Calculations on the lithium rhenium iodide Li2ReI6 in R32, #155 with r2SCAN+rVV10 yield a maximum local magnetic moment of 1.96 μB, a magnetization of 0.00 T and a ferromagnetic stabilization energy relative to the lowest competing magnetic order of -7 meV per magnetic atom.
Calculations on α-NaSbS2 with r2SCAN yield a calculated bandgap of 1.25 eV. As measured, it has a band gap of 1.73 eV (monoclinic, powder, 300 K, UV-Vis diffuse reflectance).
With HSE06, we obtain for the cesium mercury fluoride CsHg2F6 in P4/mmm, #123 a calculated bandgap of 0.00 eV.
With PBE, we obtain for VP2O7 in Ama2, #40 a calculated bandgap of 0.43 eV.
Calculations on RbAsF6 in R-3, #148 with r2SCAN yield an E_f of -2.65 eV per atom.
With PBE, we obtain for TaW in Pm-3m a ρ_calc of 17.78 g/cm3, a decomposition energy ΔEd (compound minus competing phases) of -32 meV atom⁻¹, an E_coh of 8.36 eV per atom and a density of states at the Fermi energy of 0.80 per eV per atom.
With r2SCAN+U, we obtain for the sodium cobalt oxide Na2CoO3 in Cmc21, #36 a ρ_calc of 3.02 g/cm3 and a decomposition energy ΔEd (compound minus competing phases) of 64 meV atom⁻¹.
Calculations on cuprite (Cu2O) with DD-r2SCANH with spin-orbit coupling yield a difference between the lowest direct and fundamental band gaps (E_dir − Eg) in DD-r2SCANH of 0.00 eV.
With HSE06, we obtain for Te2Br6 in C2/m a calculated bandgap of 0.00 eV.
With HSE06, we obtain for LiBPO4F in P21, #4 a calculated minimum vertical gap between the valence and conduction bands of 8.59 eV.
With r2SCAN+D4, we obtain for PO2Cl3 in Pc, #7 a net magnetization of 0.00 μ_B/atom.
Calculations on the potassium vanadium molybdenum fluoride KVMoF6 in Cm, #8 (transition: Curie) with r2SCAN+U fit to orders yield a Curie temperature TC in the mean-field approximation (energy-mapping method) of 243 K.